tetragonal AlTiTaO₆ [P4₂nm]; r²SCAN+U; atomic volume 10.3 Å³/atom
zinc-blende ZnS [F-43m]; r²SCAN+rVV10; atomic volume 19.3 Å³/atom; vs measured: volume = 19.09 Å³/atom (diffraction)
orthorhombic Cs₆Al₄O₈(O₂) [Imm2]; r2SCAN meta-GGA; atomic volume 21.1 Å³/atom
ReIrB [P63mc]; r2SCAN meta-GGA; atomic volume 11.9 Å³/atom
orthorhombic strontium cyanamide [Pnma]; r²SCAN+rVV10; atomic volume 16.8 Å³/atom; vs measured: SrCN2 (R-3m): volume = 17.12 Å³/atom (293 K, diffraction)
orthorhombic IrSi₃As₃ [Pmn2₁]; r2SCAN meta-GGA; atomic volume 18.6 Å³/atom
tetragonal Lu₂Ta₃N₄ [I4/mmm]; r2SCAN meta-GGA; atomic volume 12.6 Å³/atom
Cu2O [Pn-3m]; r²SCAN+U; atomic volume 12.9 Å³/atom; vs measured: volume = 12.96 Å³/atom (diffraction)
orthorhombic silicon [Imma]; r2SCAN meta-GGA; atomic volume 20.5 Å³/atom; vs measured: Si (Fd-3m): volume = 20.02 Å³/atom (diffraction)
AlGeSe [R-3m]; r²SCAN+rVV10; atomic volume 24.2 Å³/atom
monoclinic WMoSe₂S₂ [Pm]; r²SCAN+rVV10; atomic volume 19.3 Å³/atom
orthorhombic TaVO₄ [Pmm2]; r²SCAN+U; atomic volume 11.1 Å³/atom
tetragonal InPb₂Bi [P4/mmm]; r²SCAN+rVV10; atomic volume 29.8 Å³/atom
orthorhombic GeICl [Pnma]; rev-vdW-DF2; atomic volume 30.1 Å³/atom
monoclinic Ti₄WO₁₁ [C2/m]; HSE06 hybrid DFT; atomic volume 12.6 Å³/atom
cubic CaY₇Bi₂Se₆ [Fm-3m]; r²SCAN+rVV10; atomic volume 25.9 Å³/atom